Formula	Space group	Case	observed	Theory	V/N [A^3/atom]
IrNi₃Ti₄	R3̄m, no. 166	-0.8% (0001) biaxial strain	-	PBEsol	13
Au₂Sr	P6/mmm, no. 191	-	Au2Sr (Imma): volume = 24.15 Å³/atom (diffraction)	PBEsol	25
S₃Sn₂Te₃Zr	P3m1, no. 156	-	-	rev-vdW-DF2	27
Hf₂S₂Se₄Sn	P3m1, no. 156	3 GPa	-	HSE06+D3	23
Ge₃Pt₂Zr	I4/mmm, no. 139	-	-	PET-OMat-S (machine-learned potential)	18
ZrSn2PtSe8	P2/m	at 4 GPa	-	BEEF-vdW	24
Pb3O4	Pbam	+1% uniaxial strain along [100]	unstrained Pb3O4 (P42/mbc): volume = 18.20 Å³/atom (293 K, diffraction)	PBEsol	17
Mo₂RuTi₂	I4/mmm, no. 139	-	-	r2SCAN	15
CsAgCdS2	I-4m2	-	-	SevenNet-0 (machine-learned potential)	28
Pt₃SSe₅	P31m, no. 157	-	-	r2SCAN+D3(BJ)	21
Al₃AsGaP₃	Pm, no. 6	-	-	HSE06	21
LaMgNi₂Sb₂	P3̄m1, no. 164	-	-	PBEsol	20
CuGaInPt	F4̄3m, no. 216	-	-	r2SCAN	16
Al₅As₂N₂Sb	R3m, no. 160	-	-	r2SCAN	18
SrZrSe₃ (strontium zirconium selenide)	Pnma, no. 62	-	-	PBEsol	25
PSb₃Zn₂	Cmc2₁, no. 36	-	-	PBEsol	27